Calculated properties

With r2SCAN+rVV10, we obtain for the (201) face of mercury(II) metavanadate (C2/m) a semilocal ionisation energy of 7.60 eV and a semilocal electron affinity of 5.46 eV.
Calculations on the (10-12) face of ReAu<sub>11</sub>Bi<sub>6</sub>Sb<sub>12</sub>Te<sub>6</sub> (P-3) with DFT-r2SCAN yield a surface energy of 0.5 J/m2.
Calculations on Ge<sub>2</sub>SiS<sub>6</sub> (Ibam) with DFT-HSE06 yield a computed band gap of 2.7 eV.
With r2SCAN+rVV10, we obtain for the (100) face of zirconium nitride (Zr<sub>2</sub>N) (I4<sub>1</sub>/amd) a work function of 3.2 eV.
Calculations on digallium trisulfide (Imm2) with DFT-r2SCAN yield a computed least direct gap of 2.05 eV. Experiment gives Ga2S3 (monoclinic, Cc) a band gap of 3.05 eV (single crystal, 300 K, thermoreflectance).
Calculations on Se2S7 (P31) with r2SCAN+rVV10 yield a density of 2.56 g/cm³ and a cohesive energy of 2.95 eV/atom.
Calculations on indium hafnium nitride (InHf<sub>2</sub>N<sub>3</sub>) (P-3m1) with DFT-HSE06 yield a computed least direct gap of 1.08 eV and a computed band gap with spin-orbit coupling of 0.71 eV.
With DFT-r2SCAN, we obtain for the (201) face of Sr-Cu-Al compound SrCu<sub>4</sub>Al (Cmmm) a surface energy of 1.1 J/m2.